DFT results

rev-vdW-DF2 gives MoSnS2Te2 (P-6m2) a lattice constant a of 3.582 Å, a lattice constant c of 12.75 Å, a density of 6.256 g/cm³, a mean distance to the nearest neighbour of 2.687 Å, a shortest distance from Mo to its first shell of neighbours of 2.739 Å and a longest distance from Mo to its first shell of neighbours of 2.739 Å.
PBE+D3(BJ) predicts that rhombohedral SrAl2B2O7 (R32) has a mean electron mass of 0.53 m_e.
SevenNet-l3i5 (machine-learned potential) gives orthorhombic Ba3Zr2SnO9 (Cmmm) a shear modulus (Hill average) of 88.57 GPa, a Young's modulus (Hill average) of 221.2 GPa, a Poisson's ratio (Hill average) of 0.249, a longitudinal speed of sound in a polycrystal of 6.505 km/s, a transverse speed of sound in a polycrystal of 3.761 km/s and an elastic Debye temperature of 502.3 K.
DFT-PBE predicts that cubic Ga4As3P (P-43m) has a density of 4.830 g/cm³, a mean distance to the nearest neighbour of 2.438 Å, a lattice constant a of 5.686 Å and a mean distance from the As site to its 4 nearest neighbours of 2.478 Å.
DFT-PBE predicts that a sheet of AsCl3 has an ionization energy of 7.34 eV.
PW91 gives rhombohedral Bi (R-3m) (at 4.5 GPa) (remark: doubtful) a resistivity times mean free path, ρλ (along c) of 103.7 10⁻¹⁶ Ω m².
HSE06@PBE gives tetragonal ZnSnO2 (P4mm) (on the lattice of CdSnO2) a theoretical band gap of 2.07 eV.
Measurements on Si (Fd-3m) find a shear modulus of 68.1 GPa (isotropic-solid value), a Poisson's ratio of 0.27 (single crystal, in (100) plane) and a Vickers hardness of 12 GPa. Measurements on Si (phase not stated) find a Young's modulus of 170 GPa (polycrystal, 298 K, polysilicon, uncertainty 10 GPa). DFT (LDA) predicts that open-framework Si (Si24) has a shear modulus (Hill average) of 47.84 GPa, a Young's modulus (Hill average) of 120.6 GPa, an energy relative to the diamond structure of 99.85 meV/atom, a Poisson's ratio (Hill average) of 0.260 and a Vickers hardness (empirical estimate) of 7.224 GPa.
WC gives MnP-type FeP (Pnma) (+2% biaxial strain in the (010) plane) a theoretical band gap of 0.00 eV.
DFT-PBEsol gives trigonal TiCrN2 (P-3m1) (+1% biaxial strain in the (0001) plane) a strain normal to the (0001) plane of -0.708 %.
revPBE gives TiTaCSi (R3m) a density of states within about 0.2 eV of the Fermi level of 0.585 states/eV per atom and a mean Fermi velocity of 4.377 10⁵ m/s.
PET-OMat-S+D3(BJ) (machine-learned potential) gives trigonal Ga4SeS3 (P3m1) (+1% biaxial strain in the (0001) plane) a lowest optical phonon at the zone centre (negative if imaginary) of 21.24 cm⁻¹.